DFT results

DD-RSH-CAM run on Ge2Si9C [Cm, No. 8], neutral point defect Ge_i, periodic cell with 36 atoms (remark: doubtful) finished: calculated widest gap near the Fermi level = 0.396 eV, calculated gap between filled and empty levels = 0.396 eV
r²SCAN run on Cd2Zn3S2Se3 [Cm], neutral S-on-Se antisite (next to 4 Zn), 30-atom cell finished: calculated widest gap near the Fermi level = 1.231 eV, calculated gap between filled and empty levels = 1.231 eV
r2SCAN+rVV10 run on MnPt3O8, sheet finished: calculated widest gap near the Fermi level = 1.657 eV, calculated gap between filled and empty levels = 1.657 eV
HSE06 run on KCr3S5 [C2/m] (remark: not the ground state) finished: calculated widest gap near the Fermi level = 1.738 eV, calculated gap between filled and empty levels = 1.738 eV, largest spin moment on one atom = 3.000 μB
r2SCANh run on ordered Mg0.5Cd0.5O [Pmmn, No. 59], neutral point defect Vac_O (next to 4 Cd and 2 Mg), periodic cell with 32 atoms finished: calculated widest gap near the Fermi level = 2.326 eV, calculated gap between filled and empty levels = 2.326 eV
HSE03 run on CaMoSiO5 [C2/c], neutral O vacancy (site 3 of 3), 32-atom cell (remark: doubtful) finished: calculated widest gap near the Fermi level = 0.820 eV, net spin moment of the cell = 8 μB
LDA run on Mg2Cd2S3Se [P3m1, No. 156], point defect I_S (site 2 of 3), sublattice concentration 1/12 finished: calculated widest gap near the Fermi level = 1.272 eV, calculated gap between filled and empty levels = 0.000 eV
RS-DDH run on Ag2CdSiS4 [Pmn21], Se substituting for Cd, 1 in 4 finished: calculated widest gap near the Fermi level = 2.492 eV, calculated gap between filled and empty levels = 2.492 eV; vs observed: undoped Ag2CdSiS4 (Pmn21): band gap 2.56 eV (powder, diffuse reflectance)
LDA run on CaC2N2S2 [C2/c, No. 15], point defect Y_Ca, x_Y = 12.5% finished: calculated widest gap near the Fermi level = 2.989 eV, calculated gap between filled and empty levels = 0.000 eV
HSE06 run on MgHg3Se2Te2 [Pmm2, No. 25] finished: calculated widest gap near the Fermi level = 0.415 eV, calculated gap between filled and empty levels = 0.415 eV
HSE06 run on α-GeSe finished: calculated widest gap near the Fermi level = 1.350 eV, calculated gap between filled and empty levels = 1.350 eV; vs observed: band gap 1.2 eV (optical)
LDA run on BaAgF5 [P-1, No. 2] finished: calculated widest gap near the Fermi level = 4.190 eV, calculated gap between filled and empty levels = 1.252 eV
HSE06 run on sodalite-type Cd4Al6O12S, neutral point defect Vac_O, periodic cell with 46 atoms finished: calculated widest gap near the Fermi level = 3.124 eV, calculated gap between filled and empty levels = 3.124 eV
HSE06 run on B5P2As2Sb [Imm2, No. 44], point defect C_B (next to 2 As and 2 Sb), sublattice concentration 1/25 finished: calculated widest gap near the Fermi level = 1.153 eV, calculated gap between filled and empty levels = 0.000 eV
OFR2 run on CdIn2O4 [I4_1/amd, No. 141], point defect Tl_Cd, sublattice concentration 1/4 finished: calculated widest gap near the Fermi level = 0.404 eV, calculated gap between filled and empty levels = 0.000 eV
MGGAC run on Cs4CdZnPb2 [C2/m, No. 12], neutral point defect Vac_Cd, periodic cell with 32 atoms finished: calculated widest gap near the Fermi level = 0.317 eV, calculated gap between filled and empty levels = 0.317 eV